We ran PET-MAD-S 1.6 (machine-learned potential) on TlAg₈ (space group I4/mmm) and found that its energy of formation is 0.05 eV per atom. When InPd₇ (space group I4/mmm) is calculated with GFN1-xTB (tight binding), the elastic constant C44 is 41.67 GPa, the Poisson's ratio (Hill average) is 0.397, the longitudinal speed of sound in a polycrystal is 3.950 km/s, the transverse speed of sound in a polycrystal is 1.633 km/s and the elastic Debye temperature is 218.8 K. When C₃H₉ClSi (space group P2₁/m) is calculated with LDA, the theoretical smallest direct gap is 5.657 eV. In the lab, SrMnO3 (4H hexagonal perovskite, P63/mmc) shows a band gap of 2.5 eV (film, UV-Vis transmission). When SrMnO3 (space group R-3c) (spins ferromagnetic) is calculated with HSE06 (remark: doubtful), the theoretical band gap is 0.67 eV. When Al4BPAs4 (space group Imm2) is calculated with PBEsol, the energy of formation is -0.25 eV per atom. We ran HSE06 on NaGaCl3Br (space group P1) (on the lattice of AgGaCl3Br) and found that its theoretical smallest direct gap is 5.636 eV. We ran HSE06+D3(BJ) on S₂I (space group C2/m) and found that its theoretical smallest direct gap is 1.640 eV. When CuNiSnSe4 (space group Imma) is calculated with PBEsol, the theoretical band gap is 0.00 eV.